Simulation summary

- WTiSi4(110) slab (No. 22), 8.2 Å thick: PBE density of states within about 0.2 eV of the Fermi level 0.523 states/eV per atom
- MoW2N3 (No. 156), neutral Mo-site vacancy (site 2 of 2), supercell size: 48 atoms, reference: pure elements: r2SCAN (remark: doubtful: it includes the strain energy of another functional's geometry) formation energy 1.35 eV
- Hg2Cs2Sb2Se3S3 (No. 8): LDA formation energy -0.57 eV per atom
- Ga3PAs2 (No. 44): RPBE+D3 formation energy -0.39 eV per atom
- K2Pb3P (R-3m): PET-OMat-S (machine-learned potential) (remark: doubtful: it relaxed to a cell whose proportions differ from the given one's by over 8%) bulk modulus 26 GPa
- sulvanite-type TaCu3Se4 (No. 215): r2SCAN volume 22.8 Å³ per atom
- cubic ReO3, substitutional Cl impurity at the O site, 1-in-24 replacement: SevenNet-l3i5 (machine-learned potential) substitution energy 2.43 eV
- PtHfSe4 (No. 164), substitutional Sb impurity at the Se site (next to 3 Pt), 25% Sb substitution: rev-vdW-DF2 lattice constant a 3.801 Å, lattice constant c 11.54 Å, mean distance from the doped site to its 3 nearest neighbours 2.657 Å, change in volume per atom 3.290 %
- ordered Hg0.4Zn0.6S (No. 8), neutral S-site vacancy (site 3 of 5), supercell size: 30 atoms, reference: pure elements: MACE-MPA-0 (machine-learned potential) formation energy 3.79 eV
- Ge2N2O(010) slab (No. 36), 11.7 Å thick: HSE06@PBE ionization energy 7.52 eV
- ZrBaPI(11-20) slab (No. 160), 8.1 Å thick: vdW-DF-cx calculated band gap 0.00 eV
- BiMg2(010) slab (No. 38), 5.3 Å thick: PBEsol mean distance to the nearest neighbour 3.017 Å, distance between the film's outermost nuclei 3.495 Å, shortest distance between two atoms 2.961 Å
- SnTiSSe3 (No. 6), two-dimensional crystal, 3-layer-thick film: PBE+D3(BJ) mean distance to the nearest neighbour 2.539 Å, height between the outermost atoms 15.11 Å, mean spacing of the layers 5.971 Å
- C1b PtMnSb: LDA density of states within about 0.2 eV of the Fermi level 0.247 states/eV per atom, mean Fermi velocity 8.084 10⁵ m/s, spin polarisation near the Fermi level 95.53 %, largest spin moment on one atom 3.767 μB; vs experimental value: ordered moment 4.02 μB (half-Heusler, for Mn, spin moment only, XMCD sum rules)
- PtIn6Ge2O9 (No. 225), neutral O-site vacancy (14-fold site), supercell size: 36 atoms, reference: pure elements: optB88-vdW (remark: doubtful: it includes the strain energy of another functional's geometry) formation energy 4.28 eV
- ordered GeS0.5Se0.5 (No. 11), two-dimensional crystal, 1L: HSE06@PBE calculated smallest direct gap 1.948 eV; vs experimental value: bulk GeS0.5Se0.5 (alloy, Pnma): smallest direct gap 1.38 eV (polarised absorption and photoreflectance)
- hexagonal La2O3(0001) slab, 6.2 Å thick: PBE surface energy 0.64 J/m²
- PtPdGeSi(100) slab (No. 31), 3.6 Å thick: rev-vdW-DF2 (remark: doubtful: it includes the strain energy of another functional's geometry) surface energy 1.16 J/m²
- FeCrTe2(10-10) slab (No. 164), 13.9 Å thick: PBEsol mean distance to the nearest neighbour 2.576 Å, distance between the film's outermost nuclei 12.68 Å, shortest distance between two atoms 2.511 Å
- NiFeSi2(010) slab (No. 31), 5.3 Å thick: PBEsol (remark: doubtful) work function 5.03 eV
- Ni2CaGe2(100) slab (No. 139), 4.0 Å thick: PBE work function 3.71 eV
- Zn2BeS2Se(010) slab (No. 44), 5.6 Å thick: r2SCAN surface energy 0.62 J/m²
- GaIn5Se5S (No. 8): LDA (remark: doubtful: it includes the strain energy of another functional's geometry) formation energy -0.52 eV per atom
- SnPbO2 (No. 99), two-dimensional crystal, 1L: LDA (remark: doubtful) electron affinity 2.02 eV
- BaSeS3 (No. 11): r²SCAN+D3(BJ) calculated smallest direct gap 1.223 eV
- NbTaTi2O8 (No. 21): PBE density 5.457 g/cm³, mean distance to the nearest neighbour 2.003 Å, lattice constant a 5.561 Å, lattice constant b 9.789 Å, lattice constant c 5.563 Å, mean distance from Ta to its 6 nearest neighbours 2.002 Å
- Cu3Sn (Pmmn), (100) surface, 8.7 Å film: revPBE work function 4.42 eV
- FeLiAs, (100)-cut slab, thickness t ≈ 8 Å: PBE magnetic moment 0.55 μB per atom
- GdN, (001)-cut slab, ca. 12 Å thick, outermost gadolinium exchanged for yttrium: LDA magnetic moment 2.10 μB per atom
- ordered W0.5Mo0.5O3 (No. 31), two-dimensional crystal, 2-layer-thick film: r2SCAN ionization energy 8.53 eV
- wurtzite GaAs(10-10) slab (No. 186), 10.4 Å thick: PBE+D3(BJ) electron affinity 3.73 eV; vs experimental value: GaAs (F-43m): electron affinity 4.07 eV (p-type)
- Ge2BiSbTeSe4 (No. 8): PBEsol (remark: doubtful: the cell and its end members may not have kept one structure) energy of mixing from Ge2BiSbTe5 and Ge2BiSbSe5 in the Cm structure -1.113 meV/atom